Calculated properties

crystal  symmetry  system  measured  functional  remark  IP [eV]
MgCu2SiS4  I-42m  (100) surface, 8.1 Å film  -  GGA-PBEsol  -  5.39
rhombohedral SiBiTe3  No. 148  two-dimensional (2D) nanosheet, 1 monolayer  -  sX-LDA  -  5.79
trigonal Pb2SrTe3 (11-20)  No. 164  thickness t = 9.2 Å  -  HLE16  -  5.63
Cd3HgS3Se  Cm  (010) surface, 6.3 Å film  -  HSE  -  6.46
hexagonal NaRb2As (10-10)  No. 194  thickness t = 9.3 Å  -  HSEsol  -  2.37
monoclinic Sb6S3Se2Te4  No. 8  two-dimensional (2D) nanosheet, 2 layers thick  -  rVV10  doubtful  5.11
orthorhombic NiTeO4 (110)  No. 74  thickness t = 4.3 Å  -  HSE  not the ground state  7.48
o-hafnium dioxide (110)  No. 29  thickness t = 10.9 Å  -  LDA  -  5.89
tetragonal tin(II) selenide (SnSe)  No. 139  (110) surface, thickness t = 6.0 Å  SnSe (orthorhombic (GeS-type, Pnma)): ionisation energy 4.92 eV ((100) face, XPS secondary cut-off)  mBEEF  -  4.45
monoclinic PtSnS2Se2  No. 8  two-dimensional (2D) nanosheet, 2 layers thick  -  optB86b-vdW  doubtful  5.24
YScCSe  P63mc  (11-20) surface, 9.0 Å film  -  SOGGA  -  3.97
CuCd2GaS4  Cm  (010) surface, 3.9 Å film  -  HSE03  -  5.92
rhombohedral AlInSb2 (11-20)  No. 160  thickness t = 4.5 Å  -  HSE06@PBE  -  5.29
monoclinic copper(II) hexafluorozirconate (CuZrF6)  No. 12  (001) surface, thickness t = 12.4 Å  -  r²SCAN  -  8.01
Al3GaP3As  -  film, in (11-20) orientation,, ≈10-Å-thick layer with the outermost As substituted by Sb, indices in the ordered crystal's lattice basis  -  HISS+SOC  -  6.11
monoclinic lutetium(III) oxide (100)  -  thickness t = 17.9 Å  -  r2SCAN+D3(BJ)-ATM  -  5.48